| crystal | symmetry | method | result | experimental value |
|---|---|---|---|---|
| C12H21NO | P-1 | r²SCAN+rVV10 shifted to the HSE06 gap | energy at which direct absorption first reaches 1 per micrometre 7.02 eV; calculated offset of the absorption onset above the band gap 0.19 eV; energy at which direct absorption first reaches 10 per micrometre 8.15 eV; direct absorption coefficient at 589 nm 0.00 per μm; photovoltaic efficiency limit of a 0.5 μm film from direct optical transitions 0.0 % | - |
| P2Pt3S8 | P-3m1 | hybrid DFT (HSE06) | calculated minimum direct band gap 2.93 eV; calculated band gap including spin-orbit coupling 2.58 eV; calculated direct band gap with SOC 2.62 eV | - |
| Al3Sr | P6_3/mmc | DFT (r2SCAN) | mean atoms-in-molecules (AIM) charge on Sr 1.23 e; mean atoms-in-molecules (AIM) charge on Al -0.41 e | - |
| Co5La | Imma | DFT (r2SCAN) | volume dependence of the magnetic moment, ∂ln m/∂ln V 0.63; bulk modulus −V(∂P/∂V) 124 GPa | Co5La (hexagonal CaCu5-type, P6/mmm): bulk modulus = 104 GPa (powder, 300 K, angle-dispersive synchrotron x-ray diffraction in diamond anvil cell) |
| niobium oxytrifluoride (NbOF3) | P2_12_12_1 | DFT (r2SCAN) | avg. Bader vol. (Nb) 9.0 Å³; avg. Bader vol. (O) 14.7 Å³; avg. Bader vol. (F) 14.3 Å³ | - |
| Ga3In3Sc2 | Pmmm | DFT (r2SCAN) | worst-axis resistivity scaling figure of merit ρ_0 × λ 14.3 ×10⁻¹⁶ Ω m² | - |
| NbSb2Ta5 | P-4m2 | DFT (r2SCAN) | V/N 18.3 Å³/atom | - |
| FeO16P4Sb3 | Pm | r²SCAN+U shifted to the HSE06 gap | calculated offset of the absorption onset above the band gap 0.31 eV; energy at which direct absorption first reaches 10 per micrometre 3.69 eV; direct absorption coefficient at 589 nm 0.74 per μm; photovoltaic efficiency limit of a 0.5 μm film from direct optical transitions 14.4 % | - |
| B2Co2Nd | I4/mmm | DFT (r2SCAN) | worst-axis resistivity scaling figure of merit ρ_0 × λ 16.7 ×10⁻¹⁶ Ω m² | - |
| C8H28Cu2N12O6S6 | P-1 | r²SCAN+rVV10 shifted to the HSE06 gap | index of refraction at 589 nm along a principal axis tilted 43° from a 1.77; n(589 nm) at 23° from the b axis 1.84; refractive index at 29° from [001] at a wavelength of 589 nm 1.88 | - |
| Ge2S14Y6Zn | P3 | DFT (r2SCAN) | electron density-of-states effective mass 1.3 m_0; N_C (300 K) 3.8e+19 per cm³; energy separation to the next conduction band 0.33 eV; hole effective mass 2.9 m_0; density of states effective mass of holes 3.2 m_0; valence band effective density of states N_v at 300 K 1.5e+20 per cm³ | - |
| K2AgCr2O8·2H2O | P-1 | r²SCAN shifted to the HSE06 gap | n_∞ 1.95; electronic contribution to the dielectric constant 3.78; n(589 nm) 2.08; static electronic birefringence 0.167; birefringence at 589 nm 0.315; energy at which direct absorption first reaches 1 per micrometre 2.32 eV | - |